Calculated properties

Within PW91, body-centered tetragonal ZnO is found to have a volume of 12.7 Å³/atom. Measurements on ZnO (P63mc) find a volume of 11.80 Å³/atom (diffraction).
monoclinic Zr2NbV2Re in #12 was studied in DFT (PBEsol), where its volume equals 17.1 Å³/atom.